## (010)-oriented Hg2ZnTe3 surface in Imm2, #44, film 13.3 angstroms in thickness
DFT-LDA results
conduction band minimum below the vacuum level: 4.46 eV

## BN in P-6m2, #187, two-dimensional structure, N = 4 layers
rev-vdW-DF2 results
remark: doubtful
conduction band minimum below the vacuum level: 1.75 eV
expt.: BN (cubic, F-43m): electron affinity = -0.3 eV

## (11-20)-oriented In2CS surface in R3m, #160, film 11.5 angstroms in thickness
r2SCAN meta-GGA results
conduction band minimum below the vacuum level: 4.33 eV

## R8 Si in R-3, (10-10) surface, 3.4 Å film, hydrogen-capped
HSE06 hybrid DFT results
conduction band minimum below the vacuum level: 2.39 eV

## (010)-oriented InAl2P3 surface in Imm2, #44, film 17.8 angstroms in thickness
DFT (PBEsol) results
conduction band minimum below the vacuum level: 4.58 eV

## NaZnSb, film with its surfaces parallel to the (100) planes, thickness ~9 Å, Sn replacing the outermost Zn atoms
DFT (PBE) results
conduction band minimum below the vacuum level: 3.42 eV

## (11-20)-oriented wurtzite Si0.5Ge0.5 surface in P6_3mc, #186, film thickness: 3.9 Å, termination: H
HSE06@PBE results
conduction band minimum below the vacuum level: 2.26 eV

## (010)-oriented ordered GaAs0.8Sb0.2 surface in Cm, #8, film 8.1 angstroms in thickness
DFT (PBE) results
conduction band minimum below the vacuum level: 3.80 eV

## Sc2AlN3, (10-10) film, about 8 Å thick ({211} on the underlying cubic axes), with Ga for the outermost Sc
HSE06 hybrid DFT results
conduction band minimum below the vacuum level: 4.88 eV

## (100)-oriented ordered Ga0.4Al0.6P0.4As0.6 surface in Imm2, #44, film 5.9 angstroms in thickness
DFT (PBEsol) results
conduction band minimum below the vacuum level: 5.13 eV

## 2H-MoTe2 in P63/mmc, sheet, 2 layers
r2SCAN meta-GGA results
conduction band minimum below the vacuum level: 3.89 eV
expt.: MoTe2 (P63/mmc): electron affinity = 4.14 eV (film, 5.6 nm, UPS valence edge combined with the Tauc gap)

## Li2CdZnP2 in R3m, (11-20) surface, 6.3 Å film
WC results
conduction band minimum below the vacuum level: 3.44 eV

## Lu2O3, film with its surfaces parallel to the (0001) planes, thickness ~12 Å, S replacing the outermost O atoms
LAK results
conduction band minimum below the vacuum level: 4.82 eV

## (100)-oriented SiC surface in C2/m, #12, film 19.9 angstroms in thickness
DFT-LDA results
conduction band minimum below the vacuum level: 3.80 eV
expt.: SiC (6H, P63mc): electron affinity = 3.8 eV

## (100)-oriented ordered Mg0.5Zn0.5F2 surface in Cmmm, #65, film 16.8 angstroms in thickness
PBE0@PBE results
conduction band minimum below the vacuum level: 3.78 eV

## MoSeTe in Cm, #8, two-dimensional structure, 1 layer thick
HSE06@PBE results
remark: doubtful
conduction band minimum below the vacuum level: 3.74 eV

## (11-20)-oriented ordered Mg0.75Zn0.25O surface in R-3m, #166, film 4.5 angstroms in thickness
DFT (PBE) results
conduction band minimum below the vacuum level: 3.70 eV

## (10-10)-oriented BaCl2 surface in P-62m, #189, film 13.9 angstroms in thickness
DFT (PBE) results
conduction band minimum below the vacuum level: 2.09 eV

## (10-10)-oriented Hf3As2S3 surface in P-62m, #189, film 6.2 angstroms in thickness
PW91 results
conduction band minimum below the vacuum level: 3.25 eV

## WMoSe4 in C2/m, sheet, 2 layers
PBE+D3(BJ) results
conduction band minimum below the vacuum level: 3.84 eV

## (001)-oriented γ-LiAlO2 surface, film 4.7 angstroms in thickness
DFT (PBE) results
conduction band minimum below the vacuum level: 2.65 eV

## (100)-oriented PNbS4 surface in I-4, #82, film 5.6 angstroms in thickness
r2SCAN meta-GGA results
remark: doubtful: the cells may differ in a second way, such as a distortion that only some of them made, so their differences needn't come from the stated change
conduction band minimum below the vacuum level: 4.79 eV

## SnO2 in P6_3mc, #186, two-dimensional structure, N = 2 layers
r²SCAN+D3(BJ) results
remark: doubtful
conduction band minimum below the vacuum level: 5.74 eV
expt.: SnO2 (P42/mnm): electron affinity = 4.8 eV

## MgFeClI2Br, two-dimensional structure
LAK results
remark: doubtful
conduction band minimum below the vacuum level: 4.77 eV